DFT results

| Compound | Symmetry | Case | Functional | Remark | Highest-frequency Γ mode without LO–TO splitting [cm^-1] | lab value |
|---|---|---|---|---|---|---|
| ordered Ta0.5Nb0.5Pt | C2/m | +2.4% biaxial strain in the (001) plane | GGA-PBEsol | without LO-TO splitting | 211 | - |
| Cu2GeSe3 | Cc | - | r²SCAN | without LO-TO splitting | 273 | - |
| TaVGa | Imma | -1% biaxial strain in the (100) plane | GGA-PBEsol | without LO-TO splitting | 420 | - |
| Al2SeS | R3m | - | rev-vdW-DF2 | without LO-TO splitting | 465 | - |
| ordered CaSe0.5Te0.5 | P-6m2 | - | PBE0+SOC | without LO-TO splitting | 217 | - |
| In4SSe | C2/m | -1% biaxial strain in the (001) plane | r²SCAN | without LO-TO splitting | 170 | - |
| rock-salt TiN | Fm-3m | - | DFT-LDA | without LO-TO splitting | 554 | - |
| La2YFe3Si6 | C2/m | - | GGA-PBEsol | without LO-TO splitting | 388 | - |
| YbCo2 | Fd-3m | +1% biaxial strain in the (001) plane | SevenNet-0 (machine-learned potential) | without LO-TO splitting | 202 | - |
| K2PdSe2 | Cmc21 | on the lattice of K2PdS2 | GGA-PBEsol | without LO-TO splitting | 265 | - |
| ordered Sn0.4375Ge0.5625 | P3m1 | - | GGA-PBEsol | without LO-TO splitting | 251 | - |
| ZrS2 | R-3m | - | rVV10 | without LO-TO splitting | 311 | ZrS2 (P-3m1): highest zone-centre phonon = 335 cm⁻¹ (Raman at room temperature) |
| MgZn2O3 | P3m1 | at 10 GPa | GGA-PBEsol | without LO-TO splitting | 631 | - |
| Tl2ZnF4 | I4/mmm | - | GGA-PBEsol | without LO-TO splitting | 396 | - |
| NaGaSe2 | R-3m | - | GGA-PBEsol | without LO-TO splitting | 237 | - |
| SrPb5S6 | C2/m | at 1.5 GPa | GGA-PBEsol | without LO-TO splitting | 242 | - |
| Na2MgCdAs2 | P-4m2 | - | GGA-PBEsol | without LO-TO splitting | 269 | - |
| Co4Ni4AsP3 | I4mm | at 10 GPa | PET-OMAD-S (machine-learned potential) | without LO-TO splitting | 512 | - |
| InGa4P2Sb3 | R3m | at 4 GPa | PET-MAD-S 1.6 (machine-learned potential) | without LO-TO splitting | 381 | - |
| Pb3SnTe4 | C2/m | - | DFT-LDA | without LO-TO splitting | 112 | Sn0.25Pb0.75Te (alloy, Fm-3m): highest zone-centre phonon = 35.7 cm⁻¹ (film, 300 K, infrared reflectivity) |
| Ca4Sn2SeO7 | Pm | - | r²SCAN | without LO-TO splitting | 609 | - |
| Hf2V2W3 | R-3m | - | SevenNet-0 (machine-learned potential) | without LO-TO splitting | 213 | - |
| Mg2EuAs2 | P-3m1 | -1.5% biaxial strain in the (0001) plane, other dimensions held | GGA-PBEsol | without LO-TO splitting | 288 | - |
| Ta4W5 | P-3m1 | - | r²SCAN | without LO-TO splitting | 200 | - |